Simulation summary

We ran vdW-DF-cx on Ni5SnSb (P4/mmm, No. 123) and found that its DOS within ~0.2 eV of EF is 0.555 states/eV per atom. When La2NiO4 (I4/mmm, No. 139) (uniaxially strained by +1.5% along [001]) is calculated with PBEsol+DMFT (remark: not the ground state), the largest persistent d-electron local moment in the paramagnet is 1.824 μ_B and the maximum equal-time d-shell moment is 1.879 μ_B. When MnS (P63mc) is calculated with DFT (PBEsol) (remark: not the ground state), the magnetization M is 2.44 μ_B/atom. When NbMoW2Ru4Co8 (I4mm, No. 107) (under 5 GPa pressure) is calculated with v2-sregTM, the DOS within ~0.4 eV of EF is 0.801 states/eV per atom. When Fe2Pd9Bi (I4/mmm) (at 5 GPa) is calculated with DFT (PBEsol) (remark: not the ground state), the unit-cell edge length a is 5.493 Å, the unit cell dimension c is 23.20 Å, the volumetric mass density is 12.13 g cm⁻³, the mean distance to the closest neighbouring atom is 2.700 Å, the minimum distance from Bi to its nearest neighbors is 2.747 Å and the maximum first-shell Bi–neighbour separation r_max is 2.794 Å. When TaCuAl (Imma, No. 74) is calculated with EAM (force field) (remark: doubtful: it relaxed to a cell whose proportions differ from the given one's by over 8%), the lowest Γ-point phonon frequency excluding acoustic modes (imaginary reported as negative) is -51.42 cm⁻¹. We ran DFT (r2SCAN) on ordered Ge0.4Si0.6 (Imma, No. 74) ((010) plane strained biaxially by +2%) and found that its maximum first-shell Si–neighbour separation r_max is 2.437 Å and its εzz (z normal to the (010) plane) is -0.776 %. When carbon dioxide (Pbcn, No. 60) (under 4.5 GPa pressure) is calculated with HSE06+D3, the average electron effective mass is 0.76 m0. When SnPbGe4Si10 (Amm2, No. 38) ((010) plane strained biaxially by +1.5%) is calculated with hybrid DFT (HSE06), the computed Eg (direct) is 0.900 eV. Experimentally, unstrained TiO2 (anatase, I41/amd) has a smallest direct gap of 3.98 eV (experiment quoted from earlier work). We ran hybrid DFT (HSE06) on ramsdellite titanium(IV) oxide (uniaxially strained by -2.4% along [001]) and found that its computed Eg (direct) is 4.277 eV, its strain energy per atom is 1.611 meV atom⁻¹ and its uniaxial stress σ (positive in tension) is -1.950 GPa. We ran MACE-MPA-0 (machine-learned potential) on CuSnBiSb (Pm) (remark: without LO-TO splitting) and found that its highest optical phonon frequency at Γ is 190 cm⁻¹. When Fe2Ni9Pb (P4/mmm, No. 123) (keeping the Fe2Ni9Ge lattice) is calculated with MACE-MPA-0 (machine-learned potential), the bulk elastic modulus is 259 GPa. We ran DFT (PBEsol) on BaAuRhP2 (I-4m2, No. 119) and found that its DOS within ~0.2 eV of EF is 0.796 states/eV per atom, its Hill shear modulus is 24.07 GPa, its Young's modulus E in the Hill approximation is 64.97 GPa, its second-order elastic constant C11 is 126.7 GPa, its second-order elastic constant C12 is 42.40 GPa and its second-order elastic constant C13 is 57.02 GPa. We ran optPBE-vdW on sigma-phase Ta2Al (uniaxially strained by +0.5% along [100]) and found that its DOS within ~0.4 eV of EF is 0.643 states/eV per atom. We ran DFT (r2SCAN) on RaCr2Bi2 (I4/mmm, No. 139) (under 2 GPa pressure) and found that its DOS within ~0.2 eV of EF is 0.478 states/eV per atom and its highest spin moment of any atom is 3.955 μ_B. Experimentally, Ta (P-421m) has a volume of 18.41 Å³/atom (diffraction). When elemental tantalum (R-3m, No. 166) is calculated with DFT (PBEsol), the mean atomic volume is 18.2 Å3/atom.